Crystal  Symmetry  experiment  Functional  Volume [Å³/atom]
WPd5Cu4  P4/mmm  -  DFT (PBEsol)  13.4
Ti6BSb2  P-62m  -  r2SCAN meta-GGA  16.7
Mo3SiGe5  C2  -  r2SCAN meta-GGA  14.8
SrMn2F6  P-31m  -  r2SCAN meta-GGA  15.2
Rb3HCl2  P-3m1  -  PET-OMAD-S (machine-learned potential)  32.3
ordered PbSe0.375Te0.25S0.375  P2/m  -  DFT (PBEsol)  28.8
YMn2Si2  I4/mmm  -  DFT (PBEsol)  15.1
Sn3CuAg2  R-3c  -  HSEsol  21.0
ellisite (Tl3AsS3)  -  volume 26.41 Å³/atom (diffraction)  DFT (PBEsol)  25.7
ScHfZnIn  P4mm  -  MACE-MPA-0 (machine-learned potential)  20.2
ScAgTe2  P2/m  -  r2SCAN meta-GGA  29.2
InGa2PSb2  Cm  -  r2SCAN meta-GGA  27.6